Calculated properties

Crystal	Symmetry	Functional	Average volume per atom [Å3/atom]	expt.
beta-pyrochlore RbOs2O6	-	r2SCAN0	14	volume 14.34 Å³/atom (2 K, diffraction)
CdI2-type vanadous chloride	P-3m1, No. 164	LAK	22	-